Calculated properties

PET-OMat-S (machine-learned potential) gives Zr2W3TiC6 (zirconium tungsten titanium carbide) (P4mm) (-1% equibiaxial strain in (100)) a volume of 11 Å³ per atom.
PET-OMAD-S (machine-learned potential) gives In2Ga2STe5 (Cm) (+3% biaxial strain in the (100) plane) a volume of 33 Å³ per atom.
HSEsol predicts that Sr2Cu2O5 (strontium copper oxide) (Pbam) (+2.4% uniaxial strain parallel to [100]) has a volume of 12 Å³ per atom.
PBEsol gives Zn6SSeTe4 (Cm) a volume of 26 Å³ per atom.
r2SCAN gives MgHgGe2P4 (I-4) (-1.2% uniaxial strain along [001]) a volume of 22 Å³ per atom.
LDA gives HfSn4S4Se6 (P3m1) (+1% biaxial strain in the (0001) plane) a volume of 23 Å³ per atom.
PET-OMat-S (machine-learned potential) predicts that CrAg3Te4 (chromium silver telluride) (Ima2) has a volume of 28 Å³ per atom.
GFN1-xTB (tight binding) predicts that GaAs (gallium arsenide) (Cmcm) (remark: doubtful) has a volume of 20 Å³ per atom. In the lab, GaAs (F-43m) shows a volume of 22.59 Å³/atom (diffraction).
PET-OMAD-S (machine-learned potential) predicts that V5Ir intermetallic (Cmmm) (+1.5% equibiaxial strain in (100)) has a volume of 13 Å³ per atom.
PBEsol predicts that TaTiCo2 intermetallic (Pmmm) (Pmmm ordering) (remark: doubtful) has a volume of 13 Å³ per atom.
HISS predicts that Ti4CoNiAl5 intermetallic (Pm) (-3% equibiaxial strain in (010)) has a volume of 14 Å³ per atom.
PET-OMat-S (machine-learned potential) gives MoPd3Si5 (molybdenum palladium silicide) (P3m1) a volume of 16 Å³ per atom.